First-principles data

Ag<sub>5</sub>Ni (Cmmm, #65)
functional: r²SCAN+rVV10
remark: doubtful: it includes the strain energy of another functional's geometry
formation energy per atom: 0.14 eV per atom

hexagonal LiO (P63/mmc)
functional: hybrid DFT (HSE06)
computed min. direct gap: 4.623 eV
directionally averaged hole effective mass (harmonic mean): 3.049 m_0
experiment: optical gap 3.0 eV (powder, 295 K, UV/Vis diffuse reflectance)

BrCrI<sub>2</sub> (Cmcm, #63)
functional: optPBE-vdW
remark: not the ground state
formation energy per atom: -0.85 eV per atom

AsCuN<sub>2</sub> (I-42d, #122), same cell size and shape as CuPN<sub>2</sub>
functional: M06-HF
computed band-gap energy: 9.65 eV